Simulation summary

Q: What does PBEsol give for monoclinic PbCdSSe in C2/m (remark: without LO-TO splitting)?
A: The highest-frequency Γ mode without LO–TO splitting is 207 1/cm.

Task: estimate the PBEsol result for cubic NaK$_{3}$TiS$_{4}$ in P-43m (remark: without LO-TO splitting).
Answer: highest-frequency Γ mode without LO–TO splitting 401 1/cm

Q: What does r²SCAN+rVV10 give for r-BN (under biaxial strain of +2% in the (0001) plane) (remark: without LO-TO splitting)?
A: The highest-frequency Γ mode without LO–TO splitting is 1256 1/cm.
As measured, unstrained BN (rhombohedral, ABC stacking, R3m) has a highest zone-centre phonon of 1366 cm⁻¹ (powder, Raman spectroscopy).

Task: estimate the r²SCAN+D3(BJ) result for trigonal La$_{2}$H$_{2}$ClI$_{3}$ in P3m1 (remark: without LO-TO splitting).
Answer: highest-frequency Γ mode without LO–TO splitting 933 1/cm

Task: estimate the PBEsol result for rhombohedral NaIn$_{2}$BiI$_{6}$ in R3 (remark: without LO-TO splitting).
Answer: highest-frequency Γ mode without LO–TO splitting 131 1/cm

Q: What does PBEsol give for MoRu2Ni in P4/mmm (remark: without LO-TO splitting)?
A: The highest-frequency Γ mode without LO–TO splitting is 223 1/cm.

Task: estimate the vdW-DF3-opt1 result for rhombohedral NaFeS$_{3}$ in R-3 (under biaxial strain of +2% in the (0001) plane) (remark: without LO-TO splitting).
Answer: highest-frequency Γ mode without LO–TO splitting 398 1/cm

Q: What does PBEsol give for monoclinic YAlTe$_{2}$ in Pm (remark: without LO-TO splitting)?
A: The highest-frequency Γ mode without LO–TO splitting is 301 1/cm.

Task: estimate the PET-OMAD-S (machine-learned potential) result for NaLi2Nb3O6 in Cm (remark: without LO-TO splitting).
Answer: highest-frequency Γ mode without LO–TO splitting 618 1/cm

Task: estimate the PET-OMAD-S+D3(BJ) (machine-learned potential) result for rhombohedral BSe in R-3m (remark: without LO-TO splitting).
Answer: highest-frequency Γ mode without LO–TO splitting 1027 1/cm

Task: estimate the r²SCAN result for monoclinic CsKAg$_{2}$ZrS$_{4}$ in P2 (under biaxial strain of -1.2% in the (010) plane) (remark: without LO-TO splitting).
Answer: highest-frequency Γ mode without LO–TO splitting 374 1/cm

Q: What does MACE-MPA-0 (machine-learned potential) give for hexagonal Ca$_{2}$PdZnP$_{2}$ in P-6m2 (remark: without LO-TO splitting)?
A: The highest-frequency Γ mode without LO–TO splitting is 286 1/cm.

Q: What does HISS give for cubic ZrV$_{4}$W in F-43m (at p = 9 GPa) (remark: without LO-TO splitting)?
A: The highest-frequency Γ mode without LO–TO splitting is 333 1/cm.

Task: estimate the PBEsol result for monoclinic Sr$_{2}$Ca$_{2}$Mg$_{2}$AsP$_{3}$ in Cm (remark: without LO-TO splitting).
Answer: highest-frequency Γ mode without LO–TO splitting 345 1/cm

Q: What does PBEsol give for Hf2WRu in P4/mmm (remark: without LO-TO splitting)?
A: The highest-frequency Γ mode without LO–TO splitting is 184 1/cm.

Task: estimate the SevenNet-l3i5 (machine-learned potential) result for hexagonal CaNi$_{3}$Al$_{2}$ in P6/mmm (at p = 2 GPa) (remark: without LO-TO splitting).
Answer: highest-frequency Γ mode without LO–TO splitting 414 1/cm